Formula	Symmetry	System	Theory	Remark	Result	measured
ZrNbAs	I4/mmm	-	DFT (PBEsol)	without LO-TO splitting	highest Γ-point phonon frequency 283 1/cm	-
HfPtSSe3	P3m1	+4.5% biaxial strain in the (0001) plane, other dimensions held	r²SCAN+D3(BJ)	-	strain energy Es 48.87 meV atom⁻¹; average in-plane stress (tensile positive) 6.973 GPa	-
γ-InSe	R3m	-2% uniaxial strain along [1-100]	GW (G0W0 from HSE06)	-	calculated bandgap energy 1.72 eV	unstrained InSe (R3m): band gap = 1.22 eV (modulated reflectance at room temperature)
Sr2TeCl2	P-3m1	-	DFT-LDA	-	K0 46 GPa	-
In5AlN6	P3m1	-	DFT-LDA	-	calculated direct gap Eg,dir 0.145 eV	-
KRbAuBr3F	Pm	-	hybrid DFT (HSE06)	-	calculated bandgap energy 0.00 eV	-
LaIr3Cu2	P6/mmm	-	MACE-MPA-0 (machine-learned potential)	-	C44 61.06 GPa; Hill-averaged Poisson ratio 0.336; longitudinal sound velocity vl (polycrystalline) 4.335 km s⁻¹; polycrystalline transverse sound velocity 2.153 km s⁻¹; elastic-constant Debye temperature TD 278.4 K	-
ZnSiN2	I-42d	-	PET-MAD-S 1.6 (machine-learned potential)	-	heat of formation -1.00 eV per atom	-